When Mg4ZnGa (P4/mmm) is calculated with SevenNet-0 (machine-learned potential) (remark: without LO-TO splitting), the top optical phonon is 200 cm⁻¹.
When CdHg3S4 (P-43m) (on the lattice of MgHg3S4) is calculated with DFT-HSE06, the lowest optical phonon at the zone centre (negative if imaginary) is 22.90 cm⁻¹.
When YNbO4 (yttrium niobate) (P2/c) is calculated with DD-r²SCANH, the computed band gap is 5.9 eV. Experimentally, YNbO4 (monoclinic fergusonite, C2/c) has a band gap of 4.56 eV (powder, 300 K, diffuse reflectance).
We ran PBEsol+SOC on Tl3ClBr2 (P-3m1) and found that its energy of formation is -0.8 eV per atom.
We ran DFT-r2SCAN on Cs2MgH4 (I4/mmm) (-1.2% biaxial strain in the (100) plane) (remark: without LO-TO splitting) and found that its top optical phonon is 1072 cm⁻¹.
We ran DFT-HSE06 on cristobalite-type PNO (I212121) and found that its volume is 13 Å³ per atom.
We ran DFT-r2SCAN on Cd2Mn5Te7 (R3m) (remark: not the ground state) and found that its mean electron mass is 3.01 electron masses.
When BAl2N3 (Cmc21) is calculated with DFT-r2SCAN, the lowest optical phonon at the zone centre (negative if imaginary) is 281.2 cm⁻¹, the mean lattice thermal conductivity at 300 K is 108.1 W/(m K) and the mean lattice thermal conductivity at 300 K with a single isotope of each element is 109.4 W/(m K).
We ran DFT (LDA) on Ti3VC2Ge2 (P3m1) and found that its energy of formation is -0.8 eV per atom.
We ran r²SCAN+D3(BJ) on BaHOI (P63mc) and found that its volume is 26 Å³ per atom.
We ran DFT-HSE06 on MgGeN2 (magnesium germanium nitride) (R3m) (+1% biaxial strain in the (10-10) plane) and found that its computed smallest direct gap is 1.362 eV. Experiment gives MgGeN2 (Pna21) a band gap of 4.28 eV (film, optical transmittance).
We ran LAK on Pt5Pd (P4/mmm) and found that its density of states within about 0.2 eV of the Fermi level is 1.860 states/eV per atom.